Formula  Symmetry  Case  Method  Remark  Result  experiment
BiTaS4  I41/a  -  DFT-PBEsol  doubtful  mean electronic relative permittivity 15.04; long-wavelength refractive index (mean over directions) 3.878  -
orthorhombic Pt₂Cs₃FrH₄  Amm2, orthorhombic  -  DFT-r2SCAN  -  mean electronic relative permittivity 4.510; long-wavelength refractive index (mean over directions) 2.124  -
orthorhombic MgCaO₂  Pmmn, orthorhombic  -  DFT (LDA)  -  mean electronic relative permittivity 3.654; long-wavelength refractive index (mean over directions) 1.911  -
Cs3RhF6  R-3  -  DFT-PBEsol  -  mean electronic relative permittivity 2.617; long-wavelength refractive index (mean over directions) 1.618; birefringence (extraordinary less ordinary index) 0.007  -
rhombohedral TiBaO₃  R3m, rhombohedral  -  r2SCAN+D3(BJ)-ATM  -  mean electronic relative permittivity 5.331; long-wavelength refractive index (mean over directions) 2.309; birefringence (extraordinary less ordinary index) -0.099  TiBaO3 (P4mm): electronic permittivity 5.4, size of the birefringence 0.097 (single crystal, at 450 nm); TiBaO3 (cubic): refractive index 2.42 (at 633 nm, above Curie temperature)
monoclinic ordered Cs₀.₅K₁.₅AuBi  Pm, monoclinic  -  DFT-r2SCAN  doubtful  mean electronic relative permittivity 7.698; long-wavelength refractive index (mean over directions) 2.775  -
tetragonal CuNaC₂  P4/mmm, tetragonal  +1% biaxial strain parallel to (110)  DFT-r2SCAN  doubtful  mean electronic relative permittivity 4.440; long-wavelength refractive index (mean over directions) 2.107  -
rhombohedral BeCs₄As₂  R3̄m, rhombohedral  -  DFT-PBEsol  doubtful  mean electronic relative permittivity 5.252; long-wavelength refractive index (mean over directions) 2.292  -
tetragonal ordered CsAl₀.₅Ga₀.₅F₄  I4/mmm, tetragonal  -  DFT-PBEsol  -  mean electronic relative permittivity 2.334; long-wavelength refractive index (mean over directions) 1.528; birefringence (extraordinary less ordinary index) -0.019  -
CaMg2CdO4  Cmmm  -  r2SCAN+D3(BJ)-ATM  -  mean electronic relative permittivity 3.692; long-wavelength refractive index (mean over directions) 1.921  -
orthorhombic AuRbCs₃Br₃  Amm2, orthorhombic  -  r2SCAN+D4  -  mean electronic relative permittivity 2.711; long-wavelength refractive index (mean over directions) 1.646  -
monoclinic Na₂Ge₂O₅  C2/m, monoclinic  lattice parameters set to Na₂Ti₂O₅ values  r2SCAN+D3(BJ)-ATM  -  mean electronic relative permittivity 3.321; long-wavelength refractive index (mean over directions) 1.822  -
15R-SiC  R3m  at 5 GPa  r2SCAN+D3(BJ)-ATM  -  mean electronic relative permittivity 6.561; long-wavelength refractive index (mean over directions) 2.561; birefringence (extraordinary less ordinary index) 0.044  SiC (15-layer polytype, R3m): size of the birefringence 0.0474 (doped, at 584 nm, interference fringes in a prism); SiC (15R, R3m) at ambient pressure: electronic permittivity 6.52 (in the basal plane, 300 K), refractive index 2.69 (at 589.5 nm, along c, 300 K)
cubic N₂H₈AtCl  F4̄3m, cubic  -  DFT-PBEsol  -  mean electronic relative permittivity 3.429; long-wavelength refractive index (mean over directions) 1.852; birefringence (extraordinary less ordinary index) 0.000  -
tetragonal ZrBaO₃  I4/mcm, tetragonal  -  DFT-r2SCAN  -  mean electronic relative permittivity 4.483; long-wavelength refractive index (mean over directions) 2.117; birefringence (extraordinary less ordinary index) 0.001  ZrBaO3 (Pm-3m): electronic permittivity 4
triclinic LiS  P1̄, triclinic  -  DFT-PBEsol  -  mean electronic relative permittivity 6.147; long-wavelength refractive index (mean over directions) 2.479  -